Simulation summary

Al<sub>3</sub>P<sub>2</sub>As [#156] (-0.75% uniaxial strain along [0001]) was studied in GGA-PBE, where its total energy per atom referenced to zero strain equals 0.546 meV per atom and its uniaxial stress σ (positive in tension) equals -1.035 GPa.
InCrO<sub>3</sub> [#33] was studied in GGA-PBE, where its lattice constant a equals 5.415 angstrom, its length of lattice vector b equals 5.287 angstrom, its length of lattice vector c equals 7.619 angstrom, its crystallographic density D<sub>x</sub> equals 6.541 g/cc, its avg. NN distance r<sub>NN</sub> equals 2.028 angstrom and its shortest In nearest-neighbour distance equals 2.162 angstrom.
Fe5Pd2PtNi2 [P4mm] was studied in DFT-LDA (remark: doubtful: it includes the strain energy of another functional's geometry), where its ΔE<sub>f</sub> equals 0.0 eV per atom.
Within r2SCAN meta-GGA, Sr<sub>2</sub>HfSnO<sub>6</sub> [#225] is found to have a crystallographic density D<sub>x</sub> of 6.911 g/cc, an avg. NN distance r<sub>NN</sub> of 2.208 angstrom, a lattice constant a of 8.175 angstrom and an average nearest-neighbor distance at the 6-coordinate Sn site of 2.035 angstrom.
LaTaO4 [P2/c] (+1% uniaxial strain along [001], other dimensions held) was studied in GGA-PBEsol, where its frequency of the lowest Γ-point optical mode (negative values denote imaginary frequencies) equals 100.8 1/cm.
Within GGA-PBE, α-CsCl [Pm-3m] (+0.75% biaxial strain in the (001) plane) is found to have a low-frequency dielectric constant of 11. Experimentally, unstrained CsCl (Pm-3m) has a static permittivity of 6.968 (300 K).
SnCdSSe [#25] was studied in revPBE, where its ΔE<sub>f</sub> equals -0.4 eV per atom.
Within rSCAN, a free-standing 2D crystal of MoReS<sub>2</sub>Se<sub>2</sub> (+4.5% uniaxial strain in its plane, at right angles to a shortest lattice vector, other dimensions held) is found to have a density of electronic states g(E) within roughly 0.2 eV on either side of the Fermi level of 0.514 states/eV per atom.
ordered Ta<sub>3</sub>Ga<sub>0.5</sub>Al<sub>0.5</sub> [#200] was studied in GGA-PBEsol, where its V/N equals 17 Å³ per atom.
ordered Sn<sub>0.5</sub>Si<sub>0.5</sub>O<sub>2</sub> [#65] (+1.5% biaxial strain in the (010) plane, other dimensions held) was studied in PBE0@PBE, where its computed bandgap energy equals 4.3 eV.
Within PET-OMAD-S (machine-learned potential), ZrTaTi2Si4 [Pmmm] is found to have a frequency of the lowest Γ-point optical mode (negative values denote imaginary frequencies) of -60.44 1/cm.
Mn<sub>6</sub>Cu<sub>2</sub>CO [#123] was studied in MACE-MPA-0 (machine-learned potential), where its V/N equals 14 Å³ per atom.
Within HSE06@PBE, GeSi3C4 [P3m1] (-0.75% uniaxial strain along [0001]) is found to have a computed bandgap energy of 2.9 eV.
Within GGA-PBE, ordered CdTe<sub>0.5</sub>Se<sub>0.5</sub> [#115] (-1.5% biaxial strain in the (001) plane) is found to have a (001) out-of-plane strain of 1.990 %.
A sheet of Sn2Ge2SeTe3 was studied in rev-vdW-DF2, where its CBM effective mass equals 0.29 m0.
SrH<sub>2</sub> [#225] was studied in MACE-MPA-0 (machine-learned potential), where its V/N equals 17 Å³ per atom. Experimentally, SrH2 (Pnma) has a volume of 14.93 Å³/atom (293 K, diffraction).